## KPt2Al (P63/mmc)
DFT (r2SCAN) results
bulk modulus: 38 GPa

## Cd2CuCsSe3 (P42/mmc)
r²SCAN+rVV10 results
formation energy: -0.75 eV/atom

## SrNi3O6 (P-31m)
r²SCAN+rVV10 results
net magnetic moment: 0.00 μB/atom

## VCa4O5 (R-3m), transition: Néel
r²SCAN+U fit to orders, Monte Carlo results
Néel temperature by the fit to orders: 191 K

## Fe4BaGe4 (P4/mmm)
DFT (r2SCAN) results
formation energy: 0.07 eV/atom

## YGe3 (Cmcm)
PET-OMAD results
rise of pressure for each kelvin at fixed volume and 300 K by a learned potential: 4.09 MPa/K

## BaVO3 (Pm-3m)
DFT (r2SCAN) results
largest atomic moment: 0.87 μB
magnetisation: 0.19 T

## In2MgF4 (I4/mmm)
DFT (r2SCAN) results
calculated band gap: 2.86 eV

## CrNaSi2O6 (C2/c)
r²SCAN+U results
volume: 10.5 Å³/atom
experiment: volume = 10.50 Å³/atom (297 K, diffraction)

## LuBr3 (R-3)
an optimally tuned hybrid with spin-orbit coupling results
calculated band gap: 6.84 eV

## AgHg2InTe4 (I-4)
HSEsol results
calculated band gap: 0.42 eV

## W3O8Cl2 (P6mm)
DFT (r2SCAN) results
formation energy: -2.08 eV/atom

## Au2O3 (Fdd2)
DFT (r2SCAN) results
bulk modulus: 104 GPa

## PtMgScLi (F-43m)
DFT (r2SCAN) results
calculated band gap: 0.00 eV

## Zn15Lu4 (Pmmm)
DFT (r2SCAN) results
density: 8.62 g/cm³
energy above competing phases: 51 meV/atom
cohesive energy: 2.36 eV/atom
states at Fermi level: 0.43 per eV per atom

## FeNaBr4 (P212121)
r²SCAN+rVV10 results
density: 3.70 g/cm³
energy above competing phases: -2 meV/atom
cohesive energy: 3.05 eV/atom

## VHgAgO4 (Fdd2)
r²SCAN+U results
formation energy: -1.38 eV/atom

## Pa2CuSn6 (Fm-3m)
DFT (r2SCAN) results
largest atomic moment: 1.17 μB
magnetisation: 0.00 T
size of the spin polarisation at Fermi level: 0.0 %
lead of parallel spins over the best other order: -45 meV per magnetic atom

## Ga2Mg2La (I4/mmm)
the RPA on formation and cohesion (on PBEsol's orbitals) results
formation energy by the RPA: -0.49 eV per atom

## FeCu2O4 (I41/amd), transition: Curie
PBE linear response results
Curie-Weiss temperature by linear response: 1235 K
magnon bandwidth by linear response: 387 meV

## RbKSiF6 (F-43m)
DFT (r2SCAN) results
electronic permittivity by r2SCAN: 1.87

## Cs2(BF4)Cl (I4/mcm)
DFT (r2SCAN) results
calculated least direct gap: 5.09 eV

## Bi3Na7 (I4/m)
DFT-PBE results
net magnetic moment: 0.00 μB/atom

## PbAuLa (F-43m)
DFT (r2SCAN) results
calculated band gap: 0.00 eV